Crystal	Symmetry	Method	Worst-case fractional loss of atoms except O and H by dissolution or volatilisation at pH 14 for potentials from 0.6 to 1.5 V [%]	Pilling–Bedworth ratio for the O-containing solids formed at the material's least stable point from 0.6 to 1.5 V at pH 14	max. ΔG_pbx (pH 14, 0.6 to 1.5 V) [eV per atom]
trigonal Mn2ThO6	P-31m	a Pourbaix diagram (r²SCAN+U, with tabulated energies of ions and oxides)	67	0.40	0.11